Calculated properties

When InGaN2 (space group No. 115) is calculated with GGA-PBE, the volume per atom is 14 Å^3/atom. We ran PET-OMat-S (machine-learned potential) on stannite copper cadmium tin selenide and found that its volume per atom is 25 Å^3/atom. In experiments on it, the volume is 24.26 Å³/atom (diffraction). We ran PBE+U on Eu3SrTa4O14 (space group Immm) and found that its volume per atom is 14 Å^3/atom. We ran GFN1-xTB (tight binding) on SiGe (space group No. 160) (-3% biaxial strain in the (11-20) plane) and found that its volume per atom is 22 Å^3/atom. We ran GGA-PBE on TiVO4 (space group No. 119) (+2.4% uniaxial strain along [001]) and found that its volume per atom is 11 Å^3/atom. We ran PET-OMAD-S (machine-learned potential) on Cu3TaTe4 (space group P-43m) and found that its volume per atom is 25 Å^3/atom. We ran GGA-PBEsol on InGa5Sb6 (space group No. 8) and found that its volume per atom is 30 Å^3/atom. We ran GGA-PBEsol on LiGa (space group Fd-3m) (remark: doubtful) and found that its volume per atom is 15 Å^3/atom. Experimentally, LiGa (Fd-3m) has a volume of 14.54 Å³/atom (diffraction). When InGaAlSb3 (space group No. 156) is calculated with r2SCAN+D3(BJ), the volume per atom is 31 Å^3/atom. We ran PET-OMat-S (machine-learned potential) on aluminum niobate (space group No. 65) and found that its volume per atom is 11 Å^3/atom. When Y2Ga3AlN6 (space group No. 8) is calculated with r²SCAN, the volume per atom is 13 Å^3/atom. When SnGeS2Se2 (space group No. 6) is calculated with DFT-LDA, the volume per atom is 22 Å^3/atom. We ran GGA-PBE on beta-HGaO2 (space group No. 31) and found that its volume per atom is 8 Å^3/atom. Experiment gives HGaO2 (Pnma) a volume of 8.19 Å³/atom (diffraction). When VRe7GeSi13 (space group No. 8) is calculated with GGA-PBE, the volume per atom is 14 Å^3/atom. We ran SevenNet-0 (machine-learned potential) on PtPd2NiSi4 (space group No. 6) (+2% biaxial strain in the (010) plane) and found that its volume per atom is 14 Å^3/atom. We ran GGA-PBE on Hf3ZrO8 (space group I-42m) (+1.5% biaxial strain in the (100) plane) and found that its volume per atom is 12 Å^3/atom. When SnTi3O8 (space group No. 81) is calculated with SevenNet-0 (machine-learned potential), the volume per atom is 25 Å^3/atom. We ran PBE+D3(BJ) on NbWMo2S8 (space group No. 25) (-3% uniaxial strain along [100]) and found that its volume per atom is 17 Å^3/atom. When L12 Ni3Pt (space group Pm-3m) (+1.5% biaxial strain in the (001) plane) is calculated with PET-OMat-S (machine-learned potential), the volume per atom is 12 Å^3/atom. When hafnium carbide (space group No. 186) is calculated with PET-OMat-S (machine-learned potential) (remark: doubtful: it relaxed to a cell whose proportions differ from the given one's by over 8%), the volume per atom is 15 Å^3/atom. We ran AM05 on HfZr3O8 (space group No. 1) and found that its volume per atom is 12 Å^3/atom. We ran PET-OMat-S (machine-learned potential) on TaRhCo2 (space group No. 123) and found that its volume per atom is 13 Å^3/atom. We ran GGA-PBE on TiRuV4W2O20 (space group No. 6) (-1.2% uniaxial strain along [001]) and found that its volume per atom is 16 Å^3/atom. We ran GGA-PBE on beta-silicon nitride (-0.75% biaxial strain in the (0001) plane) and found that its volume per atom is 11 Å^3/atom. When unstrained Si3N4 (P63/m) is measured, the volume is 10.39 Å³/atom (200 K, diffraction).